First-principles data

Co₆Ge₆Mg (P6/mmm) by DFT (r2SCAN) => V/N 13 Å³/atom; vs experimental value: volume = 13.27 Å³/atom (diffraction)